DFT results

TiAl3-type InPd3, Ti_In center, 1-in-8 replacement / r²SCAN / a 4.085 angstrom / cell parameter along the c axis 7.596 angstrom / mean distance between the dopant and its 12 nearest neighbours 2.767 angstrom / per-atom volume change ΔV/V_0 -0.814 %
tetragonal CuCeOS in P4/nmm / GGA-PBEsol / a 3.837 angstrom / cell parameter along the c axis 8.327 angstrom / D_calc 6.821 g/cm^3 / avg. NN distance r_NN 2.339 angstrom / S–neighbour distance averaged over the 4 closest atoms 2.375 angstrom [experiment: a = 3.923, c = 8.348 Å (diffraction)]
trigonal Ag3Au2La3 in P31m, Cu_Au center, 1-in-6 replacement / r²SCAN / a 7.565 angstrom / cell parameter along the c axis 4.083 angstrom / mean distance between the dopant and its 9 nearest neighbours 3.016 angstrom / per-atom volume change ΔV/V_0 -0.926 %
orthorhombic Pt3Ge2 in Cmcm, Re_Pt center (10-fold site), 1-in-18 replacement / r²SCAN / a 3.496 angstrom / unit-cell parameter b 12.17 angstrom / cell parameter along the c axis 7.600 angstrom / mean distance between the dopant and its 10 nearest neighbours 2.730 angstrom / per-atom volume change ΔV/V_0 -0.255 %
BiSbTe in Pnma, Sn substituting for Sb, 1 in 8 / r²SCAN / a 8.521 angstrom / unit-cell parameter b 4.275 angstrom / cell parameter along the c axis 11.27 angstrom / mean distance between the dopant and its 3 nearest neighbours 2.964 angstrom / per-atom volume change ΔV/V_0 -1.434 %
AlB2-type PuB2 in P6/mmm / GGA-PBEsol (remark: not the ground state) / a 3.114 angstrom / cell parameter along the c axis 3.941 angstrom [experiment: a = 3.18 Å (AlB2 type)]
rhombohedral AlInAsSb in R3m, Te_Sb center (next to 1 Al and 3 In), 1-in-8 replacement / r²SCAN / a 4.345 angstrom / cell parameter along the c axis 42.84 angstrom / mean distance between the dopant and its 4 nearest neighbours 2.837 angstrom / per-atom volume change ΔV/V_0 0.998 %
tetragonal CoCrTa2 in P4/mmm / r²SCAN / a 3.082 angstrom / cell parameter along the c axis 6.014 angstrom / D_calc 13.75 g/cm^3 / avg. NN distance r_NN 2.645 angstrom / Ta–neighbour distance averaged over the 14 closest atoms 2.823 angstrom